Formula  Symmetry  Case  Functional  Remark  Result  expt.
NbTa2O6  P-3m1, trigonal  -  MACE-MPA-0 (machine-learned potential)  doubtful: it relaxed to a cell whose proportions differ from the given one's by over 8%  elastic constant C44 107.0 GPa  -
LuGaO3  P6_3cm, hexagonal  -  DFT (PBEsol)  -  elastic constant C44 107.0 GPa; Poisson's ratio (Hill average) 0.300; longitudinal speed of sound in a polycrystal 5.890 km/s; transverse speed of sound in a polycrystal 3.148 km/s; elastic Debye temperature 460.3 K  -
hexagonal-diamond Ge  P63/mmc  -  AM05  doubtful  elastic constant C44 36.92 GPa; Poisson's ratio (Hill average) 0.213; Vickers hardness (empirical estimate) 7.030 GPa; longitudinal speed of sound in a polycrystal 4.954 km/s; transverse speed of sound in a polycrystal 2.993 km/s; elastic Debye temperature 345.4 K  Ge (Fd-3m): longitudinal speed of sound 5.41 km/s, Debye temperature 374 K (compiled low-temperature limit); Ge (cubic, Fd-3m): transverse speed of sound 3.207 km/s (0 K); Ge (diamond, Fd-3m): Poisson's ratio 0.27 (300 K), Knoop hardness 800 kgf/mm², or 7.85 GPa (298 K)
SnSi9  R3m  -  GFN1-xTB (tight binding)  -  elastic constant C44 33.59 GPa; Poisson's ratio (Hill average) 0.287; Vickers hardness (empirical estimate) 5.873 GPa; longitudinal speed of sound in a polycrystal 6.947 km/s; transverse speed of sound in a polycrystal 3.794 km/s; elastic Debye temperature 444.1 K  -
Hg3S2Se  P3m1  -  PET-MAD-S 1.6+D3(BJ) (machine-learned potential)  -  elastic constant C44 10.01 GPa; Poisson's ratio (Hill average) 0.395; longitudinal speed of sound in a polycrystal 3.009 km/s; transverse speed of sound in a polycrystal 1.253 km/s; elastic Debye temperature 141.0 K  -
Zr2VCN2  P-3m1, trigonal  -  SevenNet-0 (machine-learned potential)  -  elastic constant C44 52.83 GPa; Poisson's ratio (Hill average) 0.407; longitudinal speed of sound in a polycrystal 7.196 km/s; transverse speed of sound in a polycrystal 2.850 km/s; elastic Debye temperature 426.7 K  -
InGa3Al2P6  P3m1  -  SevenNet-0 (machine-learned potential)  -  elastic constant C44 25.04 GPa; Poisson's ratio (Hill average) 0.324; Vickers hardness (empirical estimate) 4.345 GPa; longitudinal speed of sound in a polycrystal 5.542 km/s; transverse speed of sound in a polycrystal 2.829 km/s; elastic Debye temperature 338.3 K  -
tungsten mononitride (WN)  P6_3mc, hexagonal  -  PET-OMat-S (machine-learned potential)  -  elastic constant C44 64.59 GPa; Poisson's ratio (Hill average) 0.361; longitudinal speed of sound in a polycrystal 5.546 km/s; transverse speed of sound in a polycrystal 2.586 km/s; elastic Debye temperature 379.2 K  -
Zn3PbSn2P6  P-4m2, tetragonal  -  DFT (PBE)  -  elastic constant C44 47.38 GPa  -
ordered In0.5Ga0.5Sb  P3m1, trigonal  -  MACE-MPA-0 (machine-learned potential)  -  elastic constant C44 19.57 GPa  -
ordered Si0.5Ge0.5  P-3m1, trigonal  -  GFN1-xTB (tight binding)  -  elastic constant C44 29.50 GPa  -
RhAuBi4  I422  -  MACE-MPA-0 (machine-learned potential)  -  elastic constant C44 5.87 GPa; Poisson's ratio (Hill average) 0.432; longitudinal speed of sound in a polycrystal 2.615 km/s; transverse speed of sound in a polycrystal 0.903 km/s; elastic Debye temperature 103.9 K  -
PtSn2  Fm-3m  on the lattice of PtGa2  DFT (PBE)  -  elastic constant C44 22.06 GPa; Poisson's ratio (Hill average) 0.456; longitudinal speed of sound in a polycrystal 5.052 km/s; transverse speed of sound in a polycrystal 1.436 km/s; elastic Debye temperature 185.7 K  -
ordered In0.5Al1.5O3  R-3, rhombohedral  on the lattice of GaAl3O6  SevenNet-l3i5 (machine-learned potential)  -  elastic constant C44 87.09 GPa; Poisson's ratio (Hill average) 0.282; longitudinal speed of sound in a polycrystal 8.806 km/s; transverse speed of sound in a polycrystal 4.853 km/s; elastic Debye temperature 758.3 K  -
Ga4AlP2Sb3  R3m, rhombohedral  -  PET-OMat-S (machine-learned potential)  -  elastic constant C44 28.53 GPa; Poisson's ratio (Hill average) 0.252; Vickers hardness (empirical estimate) 4.743 GPa; longitudinal speed of sound in a polycrystal 4.530 km/s; transverse speed of sound in a polycrystal 2.608 km/s; elastic Debye temperature 289.7 K  -
MoNbCN  P4/mmm, tetragonal  -  SevenNet-l3i5 (machine-learned potential)  -  elastic constant C44 36.02 GPa; Poisson's ratio (Hill average) 0.388; longitudinal speed of sound in a polycrystal 7.117 km/s; transverse speed of sound in a polycrystal 3.045 km/s; elastic Debye temperature 463.8 K  -